Ru2ZrSn [Fm-3m]; DFT-r2SCAN; volume 16.6 Å³/atom
rutile-type zirconium dioxide; DFT-HSE06; volume 12.8 Å³/atom; vs experiment: ZrO2 (P21/c): volume = 11.74 Å³/atom (diffraction)
lanthanum aluminum nitride LaAlN₂ [I4̄2d, #122]; r2SCAN+rVV10; volume 14.0 Å³/atom
CrNaO₆Se₂ [P3, #143]; r2SCAN+U; volume 14.7 Å³/atom
intermetallic K₃InBi₂ [Ibam, #72]; r2SCAN+rVV10; volume 40.9 Å³/atom
silver copper tantalum telluride Ag₃Cu₃Ta₂Te₈ [R3m, #160]; DFT-r2SCAN; volume 29.6 Å³/atom
Bi2ZnTiO6 [I4mm]; r2SCAN+U; volume 13.3 Å³/atom
intermetallic Nb₆NiAl [Pm3̄, #200]; DFT-r2SCAN; volume 16.8 Å³/atom
magnesium hafnium nitride MgHf₂N₃ [P6₃/mmc, #194]; DFT-r2SCAN; volume 11.5 Å³/atom
copper beryllium tin selenide Cu₂BeSnSe₄ [I4̄, #82]; DFT-r2SCAN; volume 21.5 Å³/atom
lithium barium iridium fluoride LiBaIrF₆ [P3̄1c, #163]; DFT-r2SCAN; volume 15.5 Å³/atom
GaSe2 [I41]; DFT-r2SCAN; volume 27.5 Å³/atom